{"compound": "Zn₄SnGeSi₂N₈", "space_group": "P1", "method": "PET-OMat-S (machine-learned potential)", "remark": "without LO-TO splitting", "ω_max(Γ) [cm⁻¹]": 822}
{"compound": "NbTaMo₂", "space_group": "Fm3̄m", "method": "PET-OMat-S (machine-learned potential)", "remark": "without LO-TO splitting", "ω_max(Γ) [cm⁻¹]": 241}
{"compound": "4H-SiC", "system": "-1% uniaxial strain parallel to [112̄0]", "method": "Tersoff (force field)", "remark": "without LO-TO splitting", "ω_max(Γ) [cm⁻¹]": 990, "expt.": "unstrained SiC (3-layer polytype, F-43m): highest zone-centre phonon 795 cm⁻¹ (Raman)"}
{"compound": "SiSn", "space_group": "P6₃mc", "system": "+2% uniaxial strain parallel to [11̄00]", "method": "PET-MAD-S 1.6 (machine-learned potential)", "remark": "without LO-TO splitting", "ω_max(Γ) [cm⁻¹]": 338}
{"compound": "CuAlTe₂", "space_group": "P3m1", "system": "external pressure of 6 GPa", "method": "MACE-MPA-0 (machine-learned potential)", "remark": "without LO-TO splitting", "ω_max(Γ) [cm⁻¹]": 374}
{"compound": "SnGe₂SiO₈", "space_group": "Pmmm", "method": "MACE-MPA-0+D3(BJ) (machine-learned potential)", "remark": "without LO-TO splitting", "ω_max(Γ) [cm⁻¹]": 852}
{"compound": "FeCo6", "space_group": "Cmcm", "method": "MEAM (force field)", "remark": "without LO-TO splitting", "ω_max(Γ) [cm⁻¹]": 372}
{"compound": "CuAu-type InGaAs₂", "system": "under biaxial strain of -1.5% in the (001) plane", "method": "vdW-DF-C09", "remark": "without LO-TO splitting", "ω_max(Γ) [cm⁻¹]": 247}
{"compound": "4H-ZnS", "method": "PBE", "remark": "without LO-TO splitting", "ω_max(Γ) [cm⁻¹]": 325, "expt.": "ZnS (F-43m): highest zone-centre phonon 277 cm⁻¹ (Raman scattering at room temperature)"}
{"compound": "ZrSi4C5", "space_group": "P3m1", "method": "PET-OMat-S (machine-learned potential)", "remark": "without LO-TO splitting", "ω_max(Γ) [cm⁻¹]": 868}
{"compound": "ScAlO₃", "space_group": "P4/mbm", "method": "rigid-ion Morse (force field)", "remark": "without LO-TO splitting", "ω_max(Γ) [cm⁻¹]": 875}
{"compound": "rock-salt TiN", "system": "+1.5% uniaxial strain parallel to [111]", "method": "PET-MAD-S 1.6 (machine-learned potential)", "remark": "without LO-TO splitting", "ω_max(Γ) [cm⁻¹]": 526}
{"compound": "Li₂CdMn₃O₈", "space_group": "R3̄m", "method": "PBE", "remark": "without LO-TO splitting", "ω_max(Γ) [cm⁻¹]": 625}
{"compound": "Ga₂Al₂Sb₃As", "space_group": "R3m", "method": "PET-OMAD-S (machine-learned potential)", "remark": "without LO-TO splitting", "ω_max(Γ) [cm⁻¹]": 347}
{"compound": "CsCl-type ZrOs", "method": "PET-OMat-S (machine-learned potential)", "remark": "without LO-TO splitting", "ω_max(Γ) [cm⁻¹]": 171}
{"compound": "cubic BaSnO₃", "space_group": "Pm3̄m", "method": "PBE", "remark": "without LO-TO splitting", "ω_max(Γ) [cm⁻¹]": 569, "expt.": "highest zone-centre phonon 723 cm⁻¹ (cubic perovskite, single crystal, LO3 mode, flux-grown, far-IR spectroscopy)"}